Calculated properties

When Zn3Hg2S2Te3(100) surface in No. 44 (8.4 Å thick film) is calculated with SevenNet-0 (machine-learned potential), the surface energy is 0.12 J/m².
When α-V2Cu3O8 in No. 2 is calculated with DFT (r2SCAN), the largest spin moment on one atom is 0.687 μB.
We ran hybrid DFT (HSE06) on Sr substituting for Ca (6-fold site) in Ca2LaRuO6 in Pc (1 in 8) (remark: not the ground state) and found that its substitution energy is 0.92 eV.
We ran DFT (PBEsol) on Br substituting for S in UOS in P4/nmm (1 in 8) and found that its net spin moment of the cell is 16.39 μB and its largest spin moment on one atom is 1.676 μB.
In experiments on Rb2TeBr6 (Fm-3m), the optical gap is 2.07 eV (powder, UV-visible absorption edge). We ran hybrid DFT (HSE06) on Rb2TeBr6 in I4/m and found that its calculated band gap is 2.84 eV.
When the neutral point defect Sn_Si (site 5 of 5) in ordered Si0.5Ge0.1Sn0.4 in No. 44 (30-atom supercell, elemental reference states) is calculated with DFT (PBEsol), the formation energy is -0.04 eV.
As measured, undoped ZnCu2GeS4 (I-4) has a band gap of 2.25 eV (single crystal, spectroscopic ellipsometry at room temperature). We ran hybrid DFT (HSE06) on the point defect Te_Cu (site 2 of 2) in kesterite ZnCu2GeS4 (1 in every 8 substituted) (remark: doubtful) and found that its calculated widest gap near the Fermi level is 0.881 eV.
When RhPd2Cu5 in I4/mmm is calculated with PET-MAD-S 1.6 (machine-learned potential), the formation energy is -0.03 eV per atom.
We ran DFT (r2SCAN) on AuAgCo4Zr6 in No. 139 and found that its volume is 17.2 Å³ per atom.
When a film with its surfaces parallel to the (010) planes of In3ZrHf2 (thickness ≈ 13 Å, indexed as {110} in the underlying tetragonal cell, Cd substituted for the outermost In) is calculated with DFT (r2SCAN), the work function is 3.98 eV.
We ran DFT (PBEsol) on Sc3Ru3BP2 in P-62m (remark: without LO-TO splitting) and found that its highest zone-center phonon frequency is 475 cm⁻¹.
When YLaO3 in No. 187 is calculated with optB88-vdW, the calculated band gap is 1.78 eV.
When the neutral point defect Ni_Pt in Cu3Ni2Pt in No. 8 (simulation box of 36 atoms) is calculated with DFT (r2SCAN) (remark: doubtful), the spin polarisation near the Fermi level is -49.00 % and the largest spin moment on one atom is 0.648 μB.
When a 2D sheet of Ti2Hf3S4Se6 in No. 8 (number of layers: 1) is calculated with DFT (r2SCAN), the electron affinity is 5.43 eV.
We ran DFT (r2SCAN) on MnCaCsCl6 in No. 5 and found that its net magnetic moment is 0.44 μB per atom.
When the (11-20) surface of CoNiCu6 in P3m1 (6.2 Å film) is calculated with DFT (r2SCAN), the mean distance to the nearest neighbour is 2.415 Å, the distance between the film's outermost nuclei is 4.906 Å and the shortest distance between two atoms is 2.311 Å.
We ran vdW-DF3-opt2 on TlScGeCl6(11-20) surface in No. 149 (13.4 Å thick film) and found that its ionization potential is 6.99 eV.
We ran DFT (PBEsol) on K2HOBr(010) surface in No. 11 (8.4 Å thick film) and found that its ionization potential is 5.01 eV.
We ran DFT (PBEsol) on the (100) surface of RaBiO2I in Cmcm (12.3 Å film) and found that its electron affinity is 3.73 eV.
We ran DFT (r2SCAN) on a film with its surfaces parallel to the (110) planes of RhMg2 (t ≈ 11 Å, outermost Mg atoms replaced with Ti) and found that its density of states within about 0.2 eV of the Fermi level is 0.715 states/eV per atom.
We ran r2SCAN+rVV10 on the neutral point defect Vac_W (next to 6 Te) in W3Se2Te4 in No. 187 (36-atom supercell, elemental reference states) and found that its formation energy is 2.38 eV.
When NiMgN(110) surface in No. 123 (13.2 Å thick film) is calculated with hybrid DFT (HSE06) (remark: doubtful), the work function is 4.06 eV.
When Ti3Hf3GeSi2(10-10) surface in No. 189 (18.1 Å thick film) is calculated with hybrid DFT (HSE06), the work function is 3.85 eV.
When a film with its surfaces parallel to the (100) planes of RhIr2Fe (thickness ≈ 8 Å, indexed as {110} in the underlying tetragonal cell, Co substituted for the outermost Fe) is calculated with hybrid DFT (HSE06), the calculated band gap is 0.00 eV.
We ran hybrid DFT (HSE06) on the (010) surface of RbSnCl3 in Amm2 (11.4 Å film) (remark: doubtful: it includes the strain energy of another functional's geometry) and found that its surface energy is -0.03 J/m².
When the point defect Cl_Te (site 3 of 3) in monoclinic GaTe in No. 12 (1 in every 18 substituted) is calculated with DFT-LDA (remark: doubtful: it includes the strain energy of another functional's geometry), the substitution energy is 0.07 eV.
We ran PET-MAD-S 1.6 (machine-learned potential) on Ag2YLa in No. 225 and found that its bulk modulus is 54 GPa.
We ran DFT (PBEsol) on the (11-20) surface of CoPtNiSi3 in R3m (7.4 Å film) (remark: doubtful: the cells may differ in a second way, such as a distortion that only some of them made, so their differences needn't come from the stated change) and found that its density of states within about 0.2 eV of the Fermi level is 0.552 states/eV per atom.
We ran DFT-LDA on PdIr4Nb5 in No. 123 and found that its density of states within about 0.2 eV of the Fermi level is 0.825 states/eV per atom.
We ran DFT-LDA on the (11-20) surface of CaNiSi2 in P63/mmc (5.8 Å film) (remark: doubtful) and found that its density of states within about 0.2 eV of the Fermi level is 0.614 states/eV per atom.
When the neutral point defect Si_Mn in MnY2Si2 in No. 12 (simulation box of 30 atoms) is calculated with DFT (r2SCAN), the density of states within about 0.4 eV of the Fermi level is 0.442 states/eV per atom, the spin polarisation near the Fermi level is 1.17 %, the net spin moment of the cell is 4.055 μB and the largest spin moment on one atom is 3.653 μB.
When the point defect Zn_Si in GaRh2CaSi in No. 107 (1 in every 5 substituted) is calculated with PET-OMAD-S (machine-learned potential), the substitution energy is 1.73 eV.